First-principles data

- CuNiCo [P3m1], at 4 GPa: rMS-RPBEl calculated band gap 0.00 eV
- BiTe2I4 [P-1]: MN12-SX calculated band gap 1.13 eV
- manganese aluminum germanide (MnAlGe) [Pmmn], ferromagnetic alignment: HISS calculated band gap 0.00 eV [measured: MnAlGe (P4/nmm): band gap 0 eV (metallic, no gap)]
- FeCs2BrF6 [I4/mmm], +2.4% axial strain along [110] at fixed cross-section: rMS-RPBEl calculated band gap 0.47 eV
- Pr2MnIr2 [C2/m]: GGA-PBEsol calculated band gap 0.00 eV
- Rh2BaB2 [I4/mmm]: DFT-LDA calculated band gap 0.00 eV
- LaBaNO [R3m]: mTASK calculated band gap 2.20 eV
- Ti2NbSSe5 [P3m1]: HSEsol calculated band gap 0.00 eV
- C19H14F6N2 [P-1]: DD-RSH-CAM calculated band gap 4.67 eV
- Al4CoNb2 [Cm], alternating spin-up and spin-down (001) planes: GGA-PBEsol calculated band gap 0.00 eV
- Ag3P11 [Cm], under biaxial strain of +1% in the (100) plane: HSE calculated band gap 1.55 eV
- Ga4NP2As [Cm], uniaxially strained by +1.5% along [001]: SOGGA calculated band gap 0.00 eV
- CaSiP2O8 [C2/c], -3.6% uniaxial strain along [001]: RS-DDH calculated band gap 9.41 eV
- ZnSnSeTe [R3m]: HSE calculated band gap 0.56 eV
- CH3BCl5NSi [P2_1/m]: r2SCAN+D3(BJ) calculated band gap 5.39 eV
- silicon dioxide (SiO2) [P2_1/c], (100) biaxial strain, ε_∥ = -2.25%, ε_⊥ = 0: DD-RSH-CAM calculated band gap 10.98 eV [measured: unstrained SiO2 (phase not stated): band gap 9.0 eV (300 K)]